{"compound": "orthorhombic CoAl2SeO8", "space_group": "Cmmm", "method": "DFT-HSE06", "calculated density [g/cm3]": 5.012, "mean NN distance [Å]": 1.796, "lattice constant a [Å]": 5.972, "unit-cell edge length b [Å]": 6.315, "unit-cell edge length c [Å]": 5.620, "⟨d⟩ from the Se site to its 6 NNs [Å]": 1.786}
{"compound": "cubic ScIrCoGe", "space_group": "F-43m", "system": "fixed ScIrCoSn cell", "method": "PET-OMat-S (machine-learned potential)", "bulk modulus B0 [GPa]": 120}
{"compound": "Ta4VMn5", "space_group": "P4/mmm", "system": "-1% biaxial strain in the (001) plane", "method": "DFT (LDA)", "calculated energy gap [eV]": 0.00}
{"compound": "hexagonal FeB", "space_group": "P-6m2", "method": "DFT-r2SCAN", "calculated density [g/cm3]": 6.902, "mean NN distance [Å]": 2.024, "lattice constant a [Å]": 2.632, "unit-cell edge length c [Å]": 2.673, "⟨d⟩ from the Fe site to its 6 NNs [Å]": 2.024, "observed": "FeB (Pnma): density 6.75 g/cm³"}
{"compound": "alpha-CF4", "space_group": "C2/c", "system": "at 1 GPa", "method": "rVV10", "calculated energy gap [eV]": 9.19}
{"compound": "triclinic C10H22MnN4O16P4", "space_group": "P-1", "method": "HSEsol", "net spin moment [μB/atom]": 0.09}
{"compound": "tetragonal Hf2CN", "space_group": "P4/mmm", "method": "revTPSS", "density of states within about 0.4 eV of the Fermi energy [states/eV per atom]": 0.206}
{"compound": "orthorhombic In2CuMnS4", "space_group": "Amm2", "method": "TASK", "net spin moment [μB/atom]": 0.52}
{"compound": "monoclinic LiSc2OsO6", "space_group": "P2_1/c", "method": "DFT-r2SCAN", "minimum first-shell coordination distance d_min of Li [Å]": 1.959, "distance from Li to its farthest first-shell neighbor [Å]": 2.048}
{"compound": "tetragonal MnCu2Ga", "space_group": "P4/mmm", "method": "DFT-PBEsol", "V/N [Å3/atom]": 12.2}
{"compound": "trigonal SnBr2O3S2", "space_group": "P3_121", "method": "DFT (LDA)", "V/N [Å3/atom]": 18.7}
{"compound": "Fr2CuCl5", "space_group": "P4/mmm", "system": "+1.5% biaxial strain in the (001) plane, other dimensions held", "method": "DFT-r2SCAN", "density of states within about 0.2 eV of the Fermi energy [states/eV per atom]": 0.383, "spin polarisation near the Fermi level [%]": 62.26, "strain energy [meV per atom]": 0.616, "mean in-plane stress σ∥ (positive = tensile) [GPa]": 0.329}
{"compound": "orthorhombic ThBi", "space_group": "Imma", "method": "MACE-MPA-0 (machine-learned potential)", "Debye temperature (elastic) [K]": 121.0}
{"compound": "triclinic ordered Sn1.5Ge1.5Cl8", "space_group": "P1", "system": "uniaxial [100] strain of +4.5%, laterally clamped", "method": "DFT-HSE06", "calculated energy gap [eV]": 2.46}
{"compound": "BiNiO3", "space_group": "R3m", "method": "DFT (LDA)", "calculated energy gap [eV]": 0.00, "observed": "BiNiO3 (triclinic distorted perovskite, P-1): band gap 1.1 eV (powder, soft X-ray emission and absorption)"}
{"compound": "WSn4C5", "space_group": "P3m1", "method": "DFT-r2SCAN", "density of states within about 0.2 eV of the Fermi energy [states/eV per atom]": 0.215}